Formula & Space group & Case & Functional & Remark & top zone-centre optical mode [cm-1] & experiment \\
\hline
ZnHg3S2Te2 & Pmm2 & - & r²SCAN & without LO-TO splitting & 252 & - \\
Ga3InPSb3 & Pmm2 & - & GGA-PBEsol & without LO-TO splitting & 302 & - \\
hexagonal diamond Si & P63/mmc & -1.5% biaxial strain in the (10-10) plane & GGA-PBEsol & without LO-TO splitting & 515 & unstrained Si (4-layer polytype, P63/mmc): highest zone-centre phonon = 516 cm⁻¹ (powder, Raman at room temperature) \\
D023 InPd3 & - & +1% biaxial strain in the (100) plane & GGA-PBEsol & without LO-TO splitting & 204 & - \\
B2 ruthenium aluminide & - & -0.75% biaxial strain in the (110) plane & vdW-DF3-opt2 & without LO-TO splitting & 330 & - \\
ordered Ga0.4Al0.6N & I4/mmm & - & r²SCAN & without LO-TO splitting & 801 & - \\
Ni5Mn & Cmmm & +3.38% shear strain between [100] and [010] & MEAM (force field) & without LO-TO splitting & 317 & - \\
PbNb2O6 (lead metaniobate) & C2/m & - & SOGGA & without LO-TO splitting & 821 & - \\
GeP2 (germanium diphosphide) & Pa-3 & at 16 GPa & r²SCAN & without LO-TO splitting & 535 & - \\
GaFe & Cmcm & - & PET-OMat-S (machine-learned potential) & not the ground state; without LO-TO splitting & 273 & - \\
Ti2RuAl3 & P3m1 & - & HSE & without LO-TO splitting & 357 & - \\
Al2SnTe & I-42d & - & DFT-LDA & without LO-TO splitting & 348 & - \\
CuC2N3 & Cmcm & +1% biaxial strain in the (001) plane & HSE06+D3 & without LO-TO splitting & 2493 & unstrained CuC2N3 (Cmcm): highest zone-centre phonon = 2294 cm⁻¹ (powder, Raman and infrared spectroscopy) \\
SnCu2Te3 & Imm2 & -0.8% biaxial strain in the (001) plane & GGA-PBEsol & without LO-TO splitting & 186 & - \\
stannite copper zinc germanium selenide & - & - & r²SCAN & without LO-TO splitting & 264 & - \\
MoNbAs2 & P3m1 & - & GGA-PBEsol & without LO-TO splitting & 298 & - \\
PdKCsGe2 & P-6m2 & -1% biaxial strain in the (10-10) plane & B3LYP & without LO-TO splitting & 396 & - \\
CdK2Br2Cl2 & C2/m & -0.75% biaxial strain in the (001) plane & GGA-PBEsol & without LO-TO splitting & 229 & - \\
La2AsTe & R-3m & +0.5% biaxial strain in the (11-20) plane & PET-OMat-S (machine-learned potential) & without LO-TO splitting & 166 & - \\
RuB2 & Pmmn & +1% biaxial strain in the (100) plane & r²SCAN & without LO-TO splitting & 823 & - \\
ordered Be2Si0.5Ge0.5 & R-3m & - & GGA-PBEsol & without LO-TO splitting & 530 & - \\
Ag2BaS2 & I4/mmm & - & GGA-PBEsol & without LO-TO splitting & 267 & - \\
Al4Ga3InEu2Ba2 & I4mm & - & r²SCAN & without LO-TO splitting & 267 & - \\
GaO (gallium monoxide) & Imm2 & +1% uniaxial strain along [010], other dimensions held & GGA-PBEsol & without LO-TO splitting & 618 & - \\